{"formula": "cubic Ba", "sg": "Im-3m, cubic", "xc": "PBEsol+SOC", "density of electronic states g(E) within roughly 0.2 eV on either side of the Fermi level [states/eV per atom]": 1.240, "average band velocity magnitude at EF [10⁵ m/s]": 3.708}
{"formula": "trigonal InAl2P3", "sg": "P3m1, trigonal", "case": "same cell size and shape as GaAl2P3", "xc": "GGA-PBEsol", "⟨dNN⟩ [angstrom]": 2.331, "average distance from the In site to its 4 nearest neighbors [angstrom]": 2.440}
{"formula": "ilmenite CdSnO3", "sg": "R-3", "xc": "AM05", "cell volume per atom [Å3/atom]": 13.3}
{"formula": "hexagonal NaSrSb", "sg": "P-62m, hexagonal", "xc": "PET-MAD-S 1.6 (machine-learned potential)", "remark": "doubtful", "average κL at 300 K [W/mK]": 2.111, "lattice thermal conductivity perpendicular to the c axis at 300 K [W/mK]": 1.847, "lattice thermal conductivity in the c direction at 300 K [W/mK]": 2.640, "average κL at 300 K (isotopically pure) [W/mK]": 2.118}
{"formula": "tetragonal BAl2P2As", "sg": "I-4m2, tetragonal", "xc": "PBE+D3", "hole effective mass (harmonic mean over directions) [m0]": 0.296}
{"formula": "BN", "sg": "F-43m", "case": "-3% uniaxial strain along [110]", "xc": "SevenNet-0 (machine-learned potential)", "E(ε) − E(0) [meV per atom]": 10.80, "applied uniaxial stress (σ > 0 for tension) [GPa]": -19.81}
{"formula": "HfZr2CN2", "sg": "P3m1", "xc": "r²SCAN", "bulk resistivity at room temperature [μΩ cm]": 15.9}
{"formula": "rhombohedral NaNCO", "sg": "R3m, rhombohedral", "expt.": "volume = 13.93 Å³/atom (diffraction)", "xc": "r²SCAN", "cell volume per atom [Å3/atom]": 13.8}